Computed values

Formula & Space group & System & Functional & Remark & Volume per atom [Å3/atom] & expt. \\
\hline
ordered Mo0.5W0.5S2 & P-6m2, hexagonal & ε_biax = -0.5% in the (0001) plane & GFN1-xTB (tight binding) & doubtful: it relaxed to a cell whose proportions differ from the given one's by over 8% & 17 & - \\
ZrN & P63/mmc & started as wurtzite & PET-OMAD-S (machine-learned potential) & - & 14 & ZrN (Fm-3m): volume 11.99 Å³/atom (diffraction) \\
TaWO5 & Amm2 & +4.5% biaxial strain in the (100) plane & PET-OMAD-S (machine-learned potential) & - & 15 & - \\
elemental silicon clathrate VIII & - & 0.5 GPa & PET-OMAD-S (machine-learned potential) & - & 22 & Si (Fd-3m) at ambient pressure: volume 20.02 Å³/atom (diffraction) \\
CoAl (cobalt monoaluminide) & R-3m, rhombohedral & - & MEAM (force field) & - & 13 & - \\
PtAgCuAl & Pmmm & +1% uniaxial strain along [010] & MACE-MPA-0 (machine-learned potential) & - & 15 & - \\
hexagonal Ni2In & - & - & DFT (LDA) & - & 13 & volume 12.97 Å³/atom (diffraction) \\
ZrPtGe & F-43m, cubic & - & PET-MAD-S 1.6 (machine-learned potential) & - & 20 & ZrPtGe (Pnma): volume 16.91 Å³/atom (295 K, diffraction) \\